1T-titanium(IV) selenide (3 GPa) was studied in rev-vdW-DF2, where its average volume per atom equals 20.1 A^3/atom. In experiments on TiSe2 (P-3m1) at ambient pressure, the volume is 21.80 Å³/atom (diffraction).

Within DFT (LDA), HfTiNbN3 in P3m1 is found to have a formation enthalpy of -1.94 eV per atom.